Computed values

AgAlTe2 (I-42d), -0.8% biaxial strain in the (001) plane by rev-vdW-DF2 -> theoretical minimum direct band gap 1.046 eV [measured: unstrained AgAlTe2 (chalcopyrite, I-42d): band gap 2.27 eV (300 K)]
CdB2ZrO6 (R-3), +1% biaxial strain in the (0001) plane by rVV10 -> theoretical minimum direct band gap 4.101 eV
ordered Sn0.25Si0.25Ge0.5 (P-4m2) by HSEsol -> theoretical minimum direct band gap 0.365 eV
ordered AlSb0.25P0.25As0.5 (Pm), under biaxial strain of -3% in the (001) plane by DFT-PBEsol (remark: doubtful: the gap is so narrow that the bands may be crossed or inverted) -> theoretical minimum direct band gap 0.249 eV
SnBiSbS4, 2D sheet by DFT-HSE06 -> theoretical minimum direct band gap 1.138 eV
Pb5CdTe6 (lead cadmium telluride) (C2/m), [010] axis strained uniaxially by +3% by HSEsol -> theoretical minimum direct band gap 1.277 eV
AlBN2 (P3m1), +1.2% uniaxial strain along [0001] by PBE0@PBE -> theoretical minimum direct band gap 7.032 eV
TiPtSi (titanium platinum silicide) (F-43m), [001] axis strained uniaxially by +0.5% by GW (G₀W₀@PBEsol) -> theoretical minimum direct band gap 2.276 eV
SrFCl (P4/nmm) by GW (G₀W₀@PBE) -> theoretical minimum direct band gap 8.767 eV
galena (PbS) (Fm-3m) by HSE03 -> theoretical minimum direct band gap 0.597 eV [measured: smallest direct gap 0.41 eV (rocksalt, 300 K)]
ferroelectric sodium nitrite, strained +4.5% in shear between [001] and [100] by GW (G₀W₀@PBE) -> theoretical minimum direct band gap 6.641 eV [measured: unstrained NaNO2 (Imm2): optical gap 3.22 eV (77 K, optical absorption onset)]
zinc-blende cadmium selenide by TPSS -> theoretical minimum direct band gap 0.706 eV [measured: band gap 1.7 eV (sphalerite, 300 K, direct)]
Na5ClBr4 (I4/mmm) by DFT-HSE06 -> theoretical minimum direct band gap 5.399 eV
Sr2HfSnO6 (strontium hafnium tin oxide) (I4/m) by HSE06@PBE -> theoretical minimum direct band gap 6.370 eV
Sb3AsSe3 (R3m) by GW (G₀W₀@PBE) -> theoretical minimum direct band gap 1.745 eV
AlB3N4 (Imm2), under 1 GPa pressure by PBE0 -> theoretical minimum direct band gap 4.885 eV